orthorhombic PtIrGe₂ in Pmc2₁ ((010) in-plane biaxial strain of -3.6%) was studied in PBE, where its volume per atom equals 15.8 Å3/atom.
tetragonal NbLi₂Se₂ in P4̄m2 was studied in r2SCAN, where its volume per atom equals 21.1 Å3/atom.
Within PBEsol, tetragonal RuSrBaO₄ in I4mm ((001) in-plane biaxial strain of +1%) is found to have a volume per atom of 14.3 Å3/atom.
Within PBEsol, 4H-barium ruthenium trioxide in P6₃/mmc ((0001) in-plane biaxial strain of +3%) is found to have a volume per atom of 13.7 Å3/atom. In experiments on unstrained BaRuO3 (R-3m), the volume is 13.78 Å³/atom (diffraction).
Within vdW-DF-cx, monoclinic AlBNSb in Cm (uniaxial strain ∥ [010]: -2.25%) is found to have a volume per atom of 15.9 Å3/atom.
Within SevenNet-l3i5 (machine-learned potential), hexagonal TiY₃O₆ in P6̄2m is found to have a volume per atom of 17.4 Å3/atom.
Within PBEsol, cubic Co₇Hf₄Ge₆ in Im3̄m (at 7.5 GPa) is found to have a volume per atom of 13.2 Å3/atom.
tetragonal AlCuNiTi in P4mm was studied in EAM (force field) (remark: doubtful: it relaxed to a cell whose proportions differ from the given one's by over 8%), where its volume per atom equals 14.4 Å3/atom.
Within PBEsol, monoclinic NiPtIr₂Si₄ in Pm is found to have a volume per atom of 13.9 Å3/atom.
Within revPBE, cubic tetranickel nitride is found to have a volume per atom of 10.6 Å3/atom.
Within rev-vdW-DF2, 2H-tungsten(IV) selenide in P6₃/mmc (at 6 GPa) is found to have a volume per atom of 18.8 Å3/atom. Experiment gives WSe2 (P63/mmc) at ambient pressure a volume of 20.26 Å³/atom (diffraction).
Within r2SCAN+rVV10, zinc-blende CdTe in F-43m is found to have a volume per atom of 34.7 Å3/atom. Experimentally, it has a volume of 34.01 Å³/atom (diffraction).
orthorhombic Cu₇Ag₂NiPt₂ in Pmmm ((001) in-plane biaxial strain of -2.4%) was studied in PBEsol, where its volume per atom equals 12.6 Å3/atom.
Within vdW-DF-cx, cubic ThB₁₂ (thorium dodecaboride) in Fm3̄m (at 2.5 GPa) is found to have a volume per atom of 8.3 Å3/atom.
Within PBE, trigonal Al₂InSb₃ in P3m1 is found to have a volume per atom of 32.2 Å3/atom.
orthorhombic NbTaO₅ in Pmc2₁ was studied in PBEsol, where its volume per atom equals 17.2 Å3/atom.